First-principles data

In1 N3 Zr4 (P6_3/mmc), interstitial Li by DFT-r2SCAN -> binding energy (BE) of one additional Li atom -1.36 eV, intercalation voltage for one added Li atom -1.36 V, partial atomic volume of a single added Li atom 7.6 Å3, change in total magnetic moment of the cell on adding one Li atom 0.00 μB
Fe2 O1 Ti4 (Fd-3m) by DFT-HSE06 -> calculated electronic band gap 0.00 eV
Ga2Ti2O7 (P2/m) by DFT-r2SCAN -> formation energy -2.75 eV/atom
melilite-type Ba2MgGe2O7 by HSE06 (on a learned potential's structures, which DFT didn't relax again where its forces were small, with any size correction from that potential's own relaxations, and in HSE06's lattice) (remark: here with no correction for the supercell's size) -> lowest barrier to long-range interstitial Cu migration with the HSE06 hybrid functional 0.799 eV
Co1 Fe8 (I4/mmm) by DFT-r2SCAN -> cell volume per atom 11.7 Å³ per atom
matlockite-type barium fluoride iodide by r2SCAN+rVV10 -> G-modulus 18 GPa, Young modulus 47 GPa
scheelite-type dysprosium orthoniobate, (001) face by DFT-r2SCAN (remark: 4f levels left out) -> ionization potential 7.57 eV
Ag1 Bi3 (Imm2), (010) face by RPBE -> OH adsorption energy (RPBE) 0.65 eV, OOH adsorption energy (RPBE) 3.89 eV, RPBE adsorption energy difference (OH minus OOH) -3.236 eV
Ca1 Cd4 O5 (P-6m2) by DFT-r2SCAN -> cell volume per atom 15.5 Å³ per atom
Rb2AgBiCl6 (rubidium silver bismuth chloride) (Fm-3m), (110) face by r2SCAN+rVV10 (remark: about 1.2 eV less on a face of like energy; the crystal distorts in a learned potential) -> semi-local DFT electron affinity (EA) 3.79 eV, ionization potential (semilocal DFT) 5.89 eV
rocksalt barium polonide by r2SCAN+rVV10 -> bulk modulus B0 29 GPa
scheelite-type calcium molybdenum oxide by DFT-r2SCAN -> ε_static (point-charge screening) 10.8
Hf2Te (C2/m) by DFT-r2SCAN -> formation energy -0.57 eV/atom
K1 N2 P1 (I-42d), (110) face by r2SCAN+rVV10 -> ionization potential (semilocal DFT) 4.35 eV, semi-local DFT electron affinity (EA) -0.06 eV
Hg3 Mg8 Se12 Sn1 (P1), (11-1) face by DFT-r2SCAN -> specific surface energy 0.39 J/m^2
C1 Hf4 N2 (C2/m), neutral N monovacancy by DFT-r2SCAN -> M_tot(with vacancy) − M_tot(pristine) 0.00 μB
L12 YPt3 by DFT-r2SCAN -> G-modulus 76 GPa, Young modulus 201 GPa
monoclinic silicon monoarsenide by optB86b-vdW -> interlayer sliding barrier 1.80 meV/Å^2, barrier height for layer gliding (at the higher-barrier gap where there are two) 1.80 meV/Å^2
Ga8 Ir1 Sc2 (P4/mmm), (101) face by DFT-r2SCAN -> electron work function 4.12 eV
Be1 In1 La3 S7 (P6_3), (0001) face by DFT-r2SCAN (remark: may be polar) -> specific surface energy 0.56 J/m^2
Cu1 S2 Sm1 (P2_1/c), (111) face by DFT-r2SCAN -> specific surface energy 0.68 J/m^2
Bi1 Br2 O2 Sm1 (P4mm) by r2SCAN+rVV10 -> interlayer sliding barrier 12.01 meV/Å^2, barrier height for layer gliding (at the higher-barrier gap where there are two) 12.01 meV/Å^2
Au2 O4 Sr1 (I4_1/a) by DFT-r2SCAN -> G-modulus 45 GPa, Young modulus 119 GPa
ordered ZnSe0.8S0.2 (R3m) by DD-RSH-CAM with spin-orbit coupling -> calculated electronic band gap 2.94 eV [experiment: ZnSe0.8S0.2 (P63mc): band gap 2.84 eV (nanostructure, UV-vis absorption edge)]
Fe1 Sn2 Zr6 (P-62m) by DFT-r2SCAN -> crystal elongation from the Wulff construction 1.05, degree of flatness of the equilibrium particle shape 1, proportion of the equilibrium particle surface occupied by the dominant facet type 36 %, mean surface energy of the equilibrium morphology 1.618 J/m^2, formation energy of a 5 nm nanoparticle -0.112 eV/atom, Wadell sphericity of the Wulff polyhedron 0.97
Cu4 Hf2 Ni3 (C2/m) by DFT-r2SCAN -> mass per unit volume 11.17 g/cc, signed distance to the hull of all other phases (positive above) -9 meV/atom, E_coh per atom 5.01 eV/atom, D(EF) 0.36 per eV per atom
N4 O2 Zr9 (C2/m), (10-3) face by DFT-r2SCAN -> specific surface energy 1.58 J/m^2
In4Sn3O12 (P-1), (112) surface by DFT-r2SCAN -> specific surface energy 0.95 J/m^2
As1 La1 S1 (Pnma) by DFT-HSE06 -> calculated minimum direct band gap 0.62 eV
Ga1 N2 Zr4 (P6_3/mmc), (0001) face by RPBE (remark: on (0001), next to Zr) -> RPBE energy barrier for N2 dissociation from the molecularly adsorbed state 0.70 eV, RPBE dissociative adsorption energy of N2 (adjacent fragments) -4.67 eV
Hf3 Li4 S8 (R-3m) by G₀W₀@r2SCAN -> calculated QP gap at the G0W0 level 1.88 eV
Tb2SeS (R3m) by DFT-r2SCAN (remark: 4f moments left out) -> net spin moment 0.00 Bohr magnetons per atom